formula	space group	case	measured	method	remark	result
orthorhombic Sn3Au4Ba2Sb	C222, no. 21	Ag_Au center (site 1 of 3), 1 of 12 replaced	-	DFT (r2SCAN)	-	substitution energy 0.46 eV
cubic ordered Mg0.5Zn0.5Sc	Fm-3m, no. 225	-	-	PET-OMAD-S (machine-learned potential)	-	formation energy -0.17 eV/atom
monoclinic HgInAg6Mg4	P2/m, no. 10	-	-	DFT (PBEsol)	-	density of states within about 0.4 eV of the Fermi level 0.241 states/eV per atom
monoclinic NbTlOF4	C2, no. 5	-	-	DFT (r2SCAN)	doubtful	mean electron effective mass 2.34 m_e
tetragonal Zn4Pt3La2Mg	P-4m2, no. 115	La_Zn^0 center (site 2 of 3), 30-atom simulation cell, with respect to the elemental phases	-	DFT (PBEsol)	-	formation energy 0.57 eV
trigonal Zn3S2Se(10-10)	P31m, no. 157	17.3 Å thick	-	DFT (PBEsol)	-	surface energy 0.41 J/m2
tetragonal Ni7Pd	P4/mmm, no. 123	-	-	DFT (r2SCAN)	-	density of states within about 0.4 eV of the Fermi level 1.201 states/eV per atom; spin polarisation near the Fermi level -74.12 %; largest spin moment on one atom 0.784 μB
Hf3S4Te2	P3m1	Ta substituting for Hf (site 2 of 3), 1 in 12	-	HSEsol	-	density of states within about 0.4 eV of the Fermi level 0.209 states/eV per atom
hexagonal Ni6PdFe	P-6m2, no. 187	V_Ni^0 center (site 2 of 2), supercell of 24 atoms	-	DFT (r2SCAN)	-	density of states within about 0.4 eV of the Fermi level 1.016 states/eV per atom; spin polarisation near the Fermi level -69.50 %; net spin moment of the cell 22.6 μB; largest spin moment on one atom 3.196 μB
cubic Sr4NaB3N6	Im-3m, no. 229	B_i^0 center, supercell of 28 atoms	-	r²SCAN+D3(BJ)-ATM	-	net spin moment of the cell 1 μB; largest spin moment on one atom 0.082 μB
NpAsTe	P4/nmm	Sb substituting for Te, 25% Sb	-	DFT (r2SCAN)	doubtful: the cell isn't fully relaxed	density of states within about 0.4 eV of the Fermi level 0.799 states/eV per atom; spin polarisation near the Fermi level 70.05 %; net spin moment of the cell 14.42 μB; largest spin moment on one atom 3.718 μB
trigonal Cd3Mg3Se5Te	P3m1, no. 156	P_Se center (site 5 of 5), 1 of 20 replaced	-	hybrid DFT (HSE06)	doubtful: the run may have ended in a false, metastable or unconverged electronic or spin state	calculated widest gap near the Fermi level 1.471 eV; calculated gap between filled and empty levels 0.000 eV; net spin moment of the cell 0.168 μB; largest spin moment on one atom 0.271 μB
tetragonal Ta4N5(100)	I4/m, no. 87	10.2 Å thick	-	hybrid DFT (HSE06)	-	work function 2.93 eV
orthorhombic Cu2BSe3(100)	Cmc21, no. 36	11.0 Å thick	-	DFT (r2SCAN)	-	work function 5.44 eV
tetragonal AlCu2Pt4Ru	P4/mmm, no. 123	Al_Cu^0 center (next to 4 Al and 8 Pt), 32-atom simulation cell, with respect to the elemental phases	-	r²SCAN+D3(BJ)	-	formation energy -1.76 eV
Y3Ni2AuIn3	P-62m	(10-10) surface, 19.5 Å film	-	DFT (PBEsol)	doubtful	density of states within about 0.2 eV of the Fermi level 0.731 states/eV per atom
orthorhombic Ca3SiO	Imma, no. 74	-	band gap 0.87 eV (powder, diffuse reflectance)	DFT (r2SCAN)	-	calculated widest gap near the Fermi level 0.301 eV; calculated gap between filled and empty levels 0.301 eV
tetragonal PtIrScMg	P4mm, no. 99	Cd_Mg center, 1 of 8 replaced	-	DFT (PBEsol)	-	density of states within about 0.4 eV of the Fermi level 0.266 states/eV per atom
monoclinic HgAg2SiOSe3	Cm, no. 8	-	-	hybrid DFT (HSE06)	-	formation energy -0.57 eV/atom
monoclinic TiCoScSi2	C2/m, no. 12	Sc_Ti^0 center, supercell of 30 atoms	-	DFT (r2SCAN)	-	mean outward shift of the defect site's first shell of neighbours 0.026 Å; largest shift of a host atom 0.087 Å
AlB2-type NbB2	P6/mmm, no. 191	-	-	GAM	-	density of states within about 0.4 eV of the Fermi level 0.302 states/eV per atom
Ba2CuO2F	R-3m	neutral O vacancy, 42-atom cell	-	sX-LDA	-	calculated gap between filled and empty levels 1.503 eV
monoclinic SnMg2GeO6	C2/m, no. 12	-	-	SevenNet-0 (machine-learned potential)	-	formation energy -2.01 eV/atom
tetragonal Sc5YN6	P4/mmm, no. 123	Y_Sc^0 center (site 3 of 3), 48-atom simulation cell, with respect to the elemental phases	-	DFT (LDA)	doubtful: it includes the strain energy of another functional's geometry	formation energy 0.55 eV